Calculated properties

Formula, Symmetry, System, Method, Remark, Result, lab value
BaSrZr2O6, "P4/mmm, tetragonal", applied [100]–[001] shear of +4.5%, PBE, -, electron effective mass 0.47 m₀, -
ordered AlAs0.5Sb0.5, "P-4m2, tetragonal", +1% (001) biaxial strain, PBE, -, "calculated direct gap Eg,dir 0.667 eV", -
RuNiGe4, "R-3m, rhombohedral", in the RuNiSi4 lattice, PBEsol, -, D(E) averaged from about 0.2 eV below to about 0.2 eV above EF 0.349 states/eV per atom, -
Ta2O5, "Cmmm, orthorhombic", uniaxial strain ε = +2.4% along [010], HSE06@PBE, -, "calculated direct gap Eg,dir 4.661 eV", "unstrained Ta2O5 (Amm2): band gap 4.0 eV (powder, diffuse reflectance)"
ordered SnS1.75Se0.25, "R3m, rhombohedral", "+2.4% uniaxial deformation along [11-20], cell otherwise fixed", PBEsol, -, energy difference ΔE with respect to the unstrained lattice 2.985 meV per atom; uniaxial stress σ (positive in tension) 1.733 GPa, -
PbBi2RuO6, Pmm2, -, r²SCAN, -, largest Ru–ligand distance in the first coordination shell 2.068 Å, -
PtAgCu2, "Pmm2, orthorhombic", -, LDA, -, D(E) averaged from about 0.2 eV below to about 0.2 eV above EF 0.356 states/eV per atom; mean carrier speed at the Fermi energy 6.751 10⁵ m/s, -
TaTi2VSi4, "Pmm2, orthorhombic", -, PW91, doubtful: it includes the strain energy of another functional's geometry, formation energy from the elements -0.4 eV atom⁻¹, -
ScYO3, "P63/mmc, hexagonal", in the ScInO3 lattice, r2SCAN+rVV10, -, "calculated direct gap Eg,dir 4.007 eV", -
B6N5Sb, "Amm2, orthorhombic", -, LDA, -, D(E) averaged from about 0.4 eV below to about 0.4 eV above EF 0.129 states/eV per atom, -
Ca2TiMnO6, P4/mmm, -, PBEsol, not the ground state, Fermi-level density of states 0.073 states/eV per atom; degree of spin polarisation around EF 99.88 %; max. atomic spin moment ms 2.252 μB, -
GaAlO3, R3c, -, r²SCAN, -, "calculated direct gap Eg,dir 4.803 eV", "GaAlO3 (alloy, R-3c): band gap 6.45 eV (film, XPS energy-loss onset)"
Sr2Pd2In, "C2/c, monoclinic", uniaxial strain ε = +0.8% along [001], PBE, -, volume 26 Å³ per atom, unstrained Sr2Pd2In (C2/c): volume 25.54 Å³/atom (diffraction)
LaYLu2O6, "P-3m1, trigonal", -, PBEsol, -, harmonic average of the effective mass of holes over crystal directions 1.171 m₀, -
PbBr2, "Cmce, orthorhombic", -, GW (G0W0@PBE), -, "calculated direct gap Eg,dir 3.737 eV", "PbBr2 (Pnma): band gap 4.1 eV (8 K, two-photon excitation spectroscopy)"
Cs3Cl2Br, "P-6m2, hexagonal", -, PBE+D3(BJ), -, lowest Γ-point phonon frequency excluding acoustic modes (imaginary reported as negative) 34.85 cm-1, -
HfZrTi2N4, "Pmmm, orthorhombic", +1.2% (100) biaxial strain, PBEsol, -, volume 11 Å³ per atom, -
Zr3N2O3, "Cmc21, orthorhombic", -0.75% (001) biaxial strain, PBE, -, harmonic average of the effective mass of holes over crystal directions 1.756 m₀; energy difference ΔE with respect to the unstrained lattice 1.950 meV per atom; half-trace of the in-plane stress tensor (compression negative) -2.669 GPa, -
ordered W0.25Mo0.75S2, "P-6m2, hexagonal", -2.4% (0001) biaxial strain, LDA, without LO-TO splitting, top zone-centre optical mode 484 cm-1, -
Al4N3P, "P-6m2, hexagonal", -, r2SCAN+D3(BJ), -, calculated band gap 1.6 eV, -
Cu3Ag3Sn2, "R3m, rhombohedral", -, RPBE, doubtful: it includes the strain energy of another functional's geometry, formation energy from the elements 0.1 eV atom⁻¹, -
GeSi3O8, C2, +1% biaxial strain in the (001) plane, PBE+D3(BJ), -, harmonic average of the effective mass of holes over crystal directions 2.463 m₀, -
CoNiSi2, "P4/mmm, tetragonal", "(100)-plane biaxial strain: -3.6%, cell clamped out of plane", PBE, -, D(E) averaged from about 0.2 eV below to about 0.2 eV above EF 0.461 states/eV per atom, -
La4NiO7, C2/m, -, r²SCAN, -, max. atomic spin moment ms 1.540 μB, -